Compound, Space group, Case, Theory, Volume [Å³ per atom], lab value
Ba2PdMoTe4, P1, -, r2SCAN, 35, -
Mn3Au, P6_3/mmc, -, r2SCAN, 16, -
Co4Rh, I4/m, -, r2SCAN, 12, -
Ag22Cd14Zn8S9, Amm2, -, r2SCAN+rVV10, 19, -
ZrMo2O7, P2_1/c, -, r2SCAN+rVV10, 12, -
W2CuSn, P-3m1, -, r2SCAN, 18, -
Ir2VO7, P2_1/c, -, r2SCAN+rVV10, 10, -
BaPtCd, F-43m, -, r2SCAN+rVV10, 30, -
AuV3O6, C2/m, -, r2SCAN+U, 11, -
Cu2ZnO2, P2_1, -, r2SCAN, 12, -
InVO4, Pnc2, -, r2SCAN, 11, InVO4 (Cmcm): volume 13.53 Å³/atom (diffraction)
Ba(BF4)F, P2_1, -, r2SCAN, 14, -
In5Si2, P-3m1, -, r2SCAN, 27, -
lanthanum dialuminide (LaAl2), I4_1/amd, -, r2SCAN, 26, -
GaC, P-1, -, r2SCAN+rVV10, 14, -
Cu2Co3O4, Pca2_1, -, r2SCAN+U, 12, -
GaZr3N5, P2/m, -, r2SCAN, 14, -
Ge5C2F2, P-1, -, r2SCAN+rVV10, 17, -
AuRuO2, C2/m, -, r2SCAN, 12, -
BaCu3PSe5, P21/m, -, r2SCAN, 26, -
MgCuAs, P4/nmm, -, r2SCAN, 16, volume 16.31 Å³/atom (diffraction)
Y3WN5, P2_1/m, -, r2SCAN, 15, -
Na2CdZnBr4, I-42m, -, r2SCAN, 34, -
Ag2OF, C2/m, -, r2SCAN, 14, -
BiSc3O6, Pbcm, -, r2SCAN+rVV10, 13, -
vacancy-ordered double perovskite cesium hexachlorostannate, Fm-3m, -, r2SCAN, 32, volume 30.77 Å³/atom (diffraction)
LaCo4B, P6/mmm, -, r2SCAN, 13, -
YWSbO7, P-1, -, r2SCAN+rVV10, 12, -
ferric oxide (Fe2O3), Imma, -, r2SCAN+U, 11, Fe2O3 (R-3c): volume 10.06 Å³/atom (diffraction)
AlTiS3, R32, spin-paired calculation, r2SCAN+rVV10, 18, -
iron(III) iodide (FeI3), Fd-3m, -, r2SCAN+U+rVV10, 47, -
Cr2ZnGe, P213, no spin, r2SCAN, 13, -